First-principles data

Lu5Si3 (P63/mcm, hexagonal) was studied in BLYP, where its atomic volume equals 23.3 Å^3/atom. Experimentally, it has a volume of 22.35 Å³/atom (diffraction).
rubidium-intercalated graphite (RbC8) was studied in r²SCAN+rVV10, where its atomic volume equals 13.2 Å^3/atom.
Within PBE, t-selenium is found to have an atomic volume of 29.9 Å^3/atom. In the lab, Se (P3221) shows a volume of 26.10 Å³/atom (diffraction).
Within vdW-DF2, scheelite-type gadolinium lithium fluoride is found to have an atomic volume of 13.1 Å^3/atom.
L21 Rh2CuSn was studied in r²SCAN+D3, where its atomic volume equals 14.3 Å^3/atom. In the lab, it shows a volume of 14.51 Å³/atom (diffraction).
Within r²SCAN+D4, ZrSiO4 (I41/amd) is found to have an atomic volume of 10.9 Å^3/atom. Measurements on it find a volume of 10.99 Å³/atom (diffraction).
Within SCAN, BGO (I-43d, cubic) is found to have an atomic volume of 15.3 Å^3/atom. When it is measured, the volume is 15.22 Å³/atom (diffraction).
LaPO4 (P21/c) was studied in r2SCAN, where its atomic volume equals 12.8 Å^3/atom. As measured, it has a volume of 12.66 Å³/atom (diffraction).